bcc molybdenum by DFT (PBE) => lattice constant a 3.161 Å, density 10.09 g/cm³, mean distance to the nearest neighbour 2.738 Å, mean distance from Mo to its 8 nearest neighbours 2.738 Å [experiment: a = 3.15 Å, density 10.28 g/cm³ (bcc, 293 K)]
Li3LaCSe (P3m1) by DFT (PBE) => hole mass (harmonic mean over directions) 1.120 m_e, shear modulus (Hill average) 38.31 GPa, Young's modulus (Hill average) 92.06 GPa, elastic constant C11 111.1 GPa, elastic constant C12 27.01 GPa
trigonal ordered AlP0.25As0.5Sb0.25 (P3m1), neutral As vacancy (V_As) (site 1 of 2), 32-atom cell, from the pure elements by DFT (LDA) (remark: doubtful: it includes the strain energy of another functional's geometry) => defect formation energy 3.85 eV
tetragonal Ti2CN(1 1 0) slab (P4/mmm), 6.4 Å film by DFT (PBE) => density of states within about 0.2 eV of the Fermi level 0.313 states/eV per atom
β-NaFeO2-type magnesium silicon nitride(1 0 0) slab, 7.9 Å film by DFT (PBEsol) => ionization potential 4.85 eV
monoclinic SnSi5C6 (C2), neutral C-on-Si antisite (C_Si) (site 1 of 3), 36-atom cell by DFT (PBEsol) => computed widest gap near the Fermi level 1.293 eV, computed gap between filled and empty levels 1.293 eV
Ti3GaAl2, (001) film, about 14 Å thick ({101} on the underlying tetragonal axes) by rSCAN => density of states within about 0.2 eV of the Fermi level 0.975 states/eV per atom
vacancy-ordered double perovskite Rb2SnBr6 (Fm-3m) by DFT (r2SCAN) => lattice constant a 10.75 Å, density 4.110 g/cm³, mean distance to the nearest neighbour 2.884 Å, shortest distance between two atoms 2.622 Å [experiment: a = 10.678 Å (powder X-ray diffraction)]